DFT results

With HLE16, we obtain for boron nitride (BN) (space group P-6m2) (+3% uniaxial strain along [1-100], other dimensions held) a calculated minimum direct band gap of 5.184 eV. In experiments on BN (hexagonal (h-BN), P63/mmc), the smallest direct gap is 6.4 eV (film, 300 K, photocurrent spectroscopy).